ordered Ga0.5Al0.5As0.5Sb0.5 [R3m] by DFT (r2SCAN) -> theoretical minimum vertical band gap 0.673 eV
gray selenium (Se) by PBE+D3(BJ) -> theoretical minimum vertical band gap 0.483 eV [lab value: smallest direct gap 1.95 eV (at an unstated temperature)]
Ge3SiO8 [C2], +2% biaxial strain in the (001) plane, other dimensions held by HSE06@PBE -> theoretical minimum vertical band gap 5.737 eV
CdS [P63/mmc], at a pressure of 3 GPa by GW (G0W0@PBE) -> theoretical minimum vertical band gap 1.350 eV [lab value: CdS (P63mc) at ambient pressure: band gap 2.58 eV (at 1.3 K)]
Pb2HfSnO6 [P4/mmm], on the lattice of Pb2TiSnO6 by DFT-PBEsol -> theoretical minimum vertical band gap 2.490 eV
Sn4Se5S3 [Cm], -1% biaxial strain in the (010) plane by DFT-PBEsol -> theoretical minimum vertical band gap 0.296 eV
ordered Mg0.5Hg0.5S [R3m] by GW (G0W0@PBE) -> theoretical minimum vertical band gap 1.501 eV
BiCuSeO [P4/nmm], (110) biaxial strain, ε = -1% by hybrid DFT (HSE06) -> theoretical minimum vertical band gap 1.400 eV
hexagonal InGaO3 [P63/mmc] by DFT-PBE -> theoretical minimum vertical band gap 1.837 eV [lab value: InGaO3 (β-Ga2O3 type, C2/m): band gap 3.3 eV (approximate)]
CsLi3S2 [P-3m1], +1% biaxial strain in the (0001) plane by r²SCAN+SOC -> theoretical minimum vertical band gap 3.278 eV
MoSe2, sheet by HSEsol -> theoretical minimum vertical band gap 2.123 eV
Li2SnF6 [P-31m], +0.5% uniaxial strain along [11-20] by DFT-PBEsol -> theoretical minimum vertical band gap 4.942 eV
α-TiNBr [Pmmn], (001) biaxial strain, ε = -1.5% by HSEsol -> theoretical minimum vertical band gap 1.575 eV
GaAl5P6 [Cm] by PBE0@PBE -> theoretical minimum vertical band gap 3.340 eV
Li4YTaO6 [C2] by GW (G0W0@PBE) -> theoretical minimum vertical band gap 5.922 eV
AlB2P3 [P3m1], uniaxial strain ε = -0.5% along [0001] by HSE06@PBE -> theoretical minimum vertical band gap 2.373 eV
Sn2Si3 [Cm], +2% biaxial strain in the (001) plane by PBE0@PBE (remark: doubtful: the step to a band edge, which was taken from another method's bands, may not hold here) -> theoretical minimum vertical band gap 1.230 eV
ordered In0.5Ga0.5Se [R3m] by HSE06@PBE -> theoretical minimum vertical band gap 0.963 eV
YScN2 [P4/mmm] by DFT-PBE (remark: doubtful: the gap is so narrow that the bands may be crossed or inverted) -> theoretical minimum vertical band gap 0.075 eV
CdZn3S2Se2 [P3m1] by GW (G0W0@PBE) -> theoretical minimum vertical band gap 1.498 eV
CuBiNF [P3m1] by hybrid DFT (HSE06) -> theoretical minimum vertical band gap 1.446 eV
ordered In0.75Al0.25P0.5As0.5 [Pmm2], (001) biaxial strain, ε = -1.5% by HSE06@PBE -> theoretical minimum vertical band gap 1.035 eV
RbAu3S2 [C2/m], uniaxial strain ε = -1.5% along [010] by DFT (r2SCAN) -> theoretical minimum vertical band gap 1.697 eV
SrHfS3 [P3m1] by hybrid DFT (HSE06) -> theoretical minimum vertical band gap 2.522 eV
GeSi5 [I-4m2], at a pressure of 1 GPa by GW (G0W0@PBE) -> theoretical minimum vertical band gap 1.089 eV
BaSb2Te4, freestanding sheet by hybrid DFT (HSE06) -> theoretical minimum vertical band gap 1.719 eV
Li2ClF [P4/mmm], +3% uniaxial strain along [100], other dimensions held by HSE06@PBE -> theoretical minimum vertical band gap 7.882 eV
gamma-CuBr [F-43m], uniaxial strain ε = +1% along [111] by PBE+D3(BJ) -> theoretical minimum vertical band gap 0.953 eV [lab value: unstrained CuBr (F-43m): band gap 2.94 eV (298 K)]
Mg2SiO4 [P-3m1], uniaxial strain ε = +2% along [0001] by DFT (LDA) -> theoretical minimum vertical band gap 4.744 eV [lab value: unstrained Mg2SiO4 (forsterite, Pnma): optical gap 7.5 eV (single crystal, onset of absorption, possibly excitonic, band gap may be higher, optical transmission)]
KBiTi2O6 [P4/mmm] by GW (G0W0@PBEsol) -> theoretical minimum vertical band gap 3.672 eV [lab value: K0.5Bi0.5TiO3 (alloy, P4mm): optical gap 3.01 eV (ceramic, direct, UV-visible)]
NaMn2InTe4 [I-42m] by optB88-vdW -> theoretical minimum vertical band gap 1.427 eV
Ba3HfSn2O9 [Cmmm] by DFT-PBE -> theoretical minimum vertical band gap 2.020 eV